Simulation summary

HSE06 run on HgZn7S6Se2 (Cm) finished: computed Eg^dir = 2.269 eV
r2SCAN run on B1 SrS, uniaxial strain ∥ [001]: +1% finished: computed Eg^dir = 3.397 eV [experiment: unstrained SrS (NaCl type, Fm-3m): smallest direct gap 4.83 eV (single crystal, 2 K, direct gap at X point)]
LDA run on tetragonal CsAuI3 (I4/mmm), -1.2% (100) biaxial strain finished: computed Eg^dir = 0.729 eV [experiment: unstrained CsAuI3 (distorted perovskite, I4/mmm): optical gap 1.31 eV (optical reflectivity)]
GW (G0W0@PBE) run on GaAlN2 (P3m1), +2% (0001) biaxial strain finished: computed Eg^dir = 4.018 eV
HSE06@PBE run on zinc-blende SiGe (F-43m) finished: computed Eg^dir = 2.499 eV
PBE run on WMo3S8, sheet, +3% uniaxial strain along a shortest lattice vector finished: computed Eg^dir = 1.556 eV
HSE06@PBE run on RbAuC2N2 (R-3), -0.8% (0001) biaxial strain finished: computed Eg^dir = 4.192 eV
r2SCAN run on HfZrSe4 (I-4m2) finished: computed Eg^dir = 0.700 eV
PBE+D3(BJ) run on Al3PAs2 (P3m1) finished: computed Eg^dir = 2.188 eV
HSE06 run on Rb2NiF6 (Fm-3m), +1% (001) biaxial strain finished: computed Eg^dir = 4.400 eV
HSE06@PBE run on alpha-Ga2O3 finished: computed Eg^dir = 4.149 eV [experiment: smallest direct gap 5.3 eV (α (corundum))]
PBE+D3 run on beta-GaAlO3, (010) biaxial strain, ε∥ = +2.4%, ε⊥ = 0 finished: computed Eg^dir = 2.674 eV [experiment: GaAlO3 (alloy, R-3c): band gap 6.45 eV (film, XPS energy-loss onset)]